Calculations on monoclinic TiMo3N4 [No. 10] (-0.8% biaxial strain in the (100) plane) with DFT (r2SCAN) yield an atomic volume of 10 Å3/atom. Calculations on monoclinic CoPt3Si4 [No. 6] (+4.5% shear strain between [010] and [001]) with DFT (r2SCAN) yield a near-Fermi-level density of states (DOS, window half-width ≈ 0.2 eV) of 0.250 states/eV per atom. Calculations on Co [Fm-3m] with DFT (PBE) yield a C12 of 170.2 GPa, a C44 of 142.7 GPa, a maximum spin magnetic moment on a single atom of 1.683 μ_B, a Poisson's ratio (Hill) of 0.292, a vL (polycrystal) of 6.212 km/s and an isotropic aggregate VS of 3.364 km/s. When Co (Fm-3m) is measured, the C12 is 160 GPa (298 K), the C44 is 92 GPa (298 K) and the Poisson's ratio is 0.337 (β (fcc), 298 K). When Co (P63/mmc) is measured, the longitudinal speed of sound is 5.73 km/s (polycrystal) and the transverse speed of sound is 3.1 km/s (293 K). When Co (cubic close-packed (fcc), nanocrystalline, Fm-3m) is measured, the ordered moment is 1.8 μB (film, 21.6 nm, for Co, 300 K, SQUID magnetometry). With DFT (PBEsol), we obtain for CaY2CrO6 [R-3] (-1% biaxial strain in the (0001) plane) a near-Fermi-level density of states (DOS, window half-width ≈ 0.2 eV) of 0.560 states/eV per atom, a spin polarization near EF of 100 %, a maximum spin magnetic moment on a single atom of 1.854 μ_B, an energy relative to the unstrained structure of 2.964 meV per atom and a ⟨σ∥⟩ (tension positive) of -3.619 GPa. Calculations on rhombohedral SrV2Sb2O7 [No. 155] with PBE+U yield a length of lattice vector a of 5.612 Å and a c lattice constant of 24.34 Å. Calculations on wurtzite BP [P63mc] with DFT (PBEsol) yield a Voigt–Reuss–Hill shear modulus of 163.8 GPa, a Young's modulus E in the Hill approximation of 371.8 GPa, a C11 of 412.7 GPa, a C12 of 63.31 GPa and a C13 of 28.20 GPa. Measurements on BP (F-43m) find a shear modulus of 136 GPa and a Young's modulus of 362 GPa (polycrystal, nanoindentation). With PET-MAD-S 1.6 (machine-learned potential), we obtain for A15 Nb3Ga a heat of formation of -0.2 eV atom⁻¹. With PBE+D3(BJ), we obtain for rock salt NaCl a one-third of the trace of the high-frequency dielectric tensor of 2.531, a directionally averaged long-wavelength refractive index of 1.591 and a refractive index difference ne − no of 0.000. As measured, it has an electronic permittivity of 2.25 (NaCl structure, square of refractive index) and a refractive index of 1.54 (rock salt, at 2000 nm). With rigid-ion Morse (force field), we obtain for tetragonal ZrO2 [No. 137] (+1.2% biaxial strain in the (001) plane) (remark: doubtful) a lowest zone-center optical phonon frequency (negative if imaginary) of 407.1 cm^-1. With PET-OMAD-S (machine-learned potential), we obtain for Hf2Zr3C5 [R-3m] (-0.5% uniaxial strain along [1-100]) an energy relative to the unstrained structure of 0.332 meV per atom and a stress along the uniaxial loading direction (positive for tension) of -1.659 GPa. Calculations on rhombohedral TaSi4CGe4 [No. 160] with DFT (PBE) yield a near-Fermi-level density of states (DOS, window half-width ≈ 0.2 eV) of 0.358 states/eV per atom. With WC, we obtain for monoclinic K2MgHfO4 [No. 12] a calculated minimum direct band gap of 3.774 eV. With LAK, we obtain for Ti2SiGeO8 [Imm2] a directionally averaged hole effective mass (harmonic mean) of 1.627 m₀. With DFT (PBE), we obtain for HfSnTe4 [I-4] (+2.4% biaxial strain in the (001) plane, other dimensions held) a calculated band gap of 0.3 eV. Calculations on orthorhombic Sr2Cu3InO7 [No. 47] (at 2 GPa) with DFT (PBEsol) yield a near-Fermi-level density of states (DOS, window half-width ≈ 0.4 eV) of 0.279 states/eV per atom. With DFT (LDA), we obtain for monoclinic VTi3Si4 [No. 6] a heat of formation of -0.8 eV atom⁻¹. With DFT (PBE), we obtain for orthorhombic InCrO3 [No. 33] (+1.6% biaxial strain in the (100) plane) a directionally averaged hole effective mass (harmonic mean) of 2.524 m₀, a maximum spin magnetic moment on a single atom of 2.823 μ_B, an energy relative to the unstrained structure of 4.762 meV per atom and a ⟨σ∥⟩ (tension positive) of 4.608 GPa. When unstrained InCrO3 (Pnma) is measured, the ordered moment is 2.5 μB (for Cr, 1.5 K, neutron powder diffraction). Calculations on metacinnabar (HgS) with DFT (PBE) yield an atomic volume of 27 Å3/atom. As measured, it has a volume of 25.05 Å³/atom (diffraction). With r2SCAN+D3(BJ)-ATM, we obtain for rhombohedral Al2NP [No. 160] (+1.6% uniaxial strain along [1-100]) an atomic volume of 15 Å3/atom. Calculations on a 2D sheet of GeS with DFT (PBE) yield a lowest zone-center optical phonon frequency (negative if imaginary) of 86.49 cm^-1. Calculations on cubic TiCo2Hg [No. 225] with DFT (r2SCAN) yield a lowest zone-center optical phonon frequency (negative if imaginary) of 194.6 cm^-1. Calculations on orthorhombic SnSrHf2O6 [No. 38] with DFT (LDA) yield an atomic volume of 14 Å3/atom. With PET-OMAD-S (machine-learned potential), we obtain for orthorhombic La2IrAuSi2 [No. 44] (+1.5% uniaxial strain along [100]) an energy relative to the unstrained structure of 0.995 meV per atom and a stress along the uniaxial loading direction (positive for tension) of 1.022 GPa. Calculations on L12 FePd3 with r2SCAN+rVV10 yield an atomic volume of 14 Å3/atom.